Simulation summary

compound	symmetry	case	method	calculated direct gap E_g,dir [eV]	experiment
InAl3As2Sb2	R3m	at 1.5 GPa	DD-PBE0	1.024	-
Be1 Te1	P42/mnm	-	DFT (LDA)	2.072	Be1 Te1 (zinc blende, F-43m): smallest direct gap 4.1 eV (300 K, optical reflection)
alpha-quartz SiO2	P3221	+1% uniaxial deformation along [0001]	DFT-HSE06	8.081	unstrained SiO2 (P42/mnm): optical gap 8.75 eV (single crystal, 290 K, optical absorption threshold)
Cl1 Li6 O5 P1	F-43m	-	DSH	9.435	-